First-principles data

When AgHf2 (I4/mmm, #139) is calculated with DFT-LDA, the atomic volume is 19.3 Å³ per atom.
We ran DFT (PBEsol) on HfTi2W3N6 (P3m1) and found that its atomic volume is 10.0 Å³ per atom.
We ran DFT-LDA on PbCdI4 (P3m1) (+1.2% biaxial strain in the (0001) plane) (remark: without LO-TO splitting) and found that its top zone-centre optical mode is 140 1/cm.
When B2 MnNi is calculated with PW91, the near-Fermi-level density of states (DOS, window half-width ≈ 0.2 eV) is 0.765 states/eV per atom, the Fermi-surface average of vF is 3.475 10⁵ m/s, the spin polarization P close to the Fermi level is -64.98 % and the highest spin magnetic moment among all atomic sites is 3.373 Bohr magnetons.
When Mg4TeSe3 (P-43m) is calculated with DFT (PBEsol), the theoretical minimum vertical band gap is 2.016 eV.
We ran SCAN on Co2BeGe (Fm-3m, #225) and found that its theoretical energy band gap is 0.00 eV.
When Si3GeO8 (R-3, #148) (under biaxial strain of +1.5% in the (0001) plane) is calculated with rigid-ion Morse (force field), the strain energy per atom is 3.696 meV/atom and the ⟨σ∥⟩ (tension positive) is 4.607 GPa.
When TaNb3As2Bi2 (Cm, #8) ((010)-plane biaxial strain: -4.5%, cell clamped out of plane) is calculated with DFT (PBEsol), the strain energy per atom is 87.92 meV/atom and the ⟨σ∥⟩ (tension positive) is -17.61 GPa.
When SnSi3CGe3 (Pmm2, #25) (under biaxial strain of -1.2% in the (001) plane) is calculated with DFT-LDA, the theoretical energy band gap is 0.00 eV.
We ran DFT (PBE) on Mo (Fm-3m) and found that its near-Fermi-level density of states (DOS, window half-width ≈ 0.2 eV) is 1.332 states/eV per atom, its Fermi-surface average of vF is 5.202 10⁵ m/s and its ΔE vs. BCC is 414.8 meV/atom.
We ran MACE-MPA-0 (machine-learned potential) on Hf3P2S3 (P-62m) (+1% biaxial strain in the (0001) plane, other dimensions held) and found that its strain energy per atom is 3.348 meV/atom and its ⟨σ∥⟩ (tension positive) is 2.760 GPa.
When InSc7N8 (P2/m, #10) (uniaxial strain ∥ [001]: -1.2%) is calculated with PET-OMAD-S (machine-learned potential), the strain energy per atom is 1.923 meV/atom and the uniaxial stress (tension positive) is -4.453 GPa.
We ran DFT (PBEsol) on epsilon-bismuth oxide (Pccn, #56) (under biaxial strain of -1% in the (100) plane) and found that its atomic volume is 17.3 Å³ per atom. In experiments on unstrained Bi2O3 (Pccn), the volume is 17.62 Å³/atom (293 K, diffraction).
When Sn2RbAsBr2 (P-6m2, #187) (applied [1-100]–[11-20] shear of +1.5%) is calculated with HSE06 hybrid DFT (remark: doubtful: the step to a band edge, which was taken from another method's bands, may not hold here), the theoretical energy band gap is 0.00 eV.
We ran DFT (PBEsol) on NbTa2VC4 (Pmm2, #25) (uniaxial strain ∥ [100]: -1.5%) and found that its strain energy per atom is 3.764 meV/atom and its uniaxial stress (tension positive) is -7.472 GPa.
We ran DFT (PBEsol) on ZrNb5CN5 (P3m1) (+2% uniaxial strain along [11-20]) and found that its atomic volume is 10.8 Å³ per atom.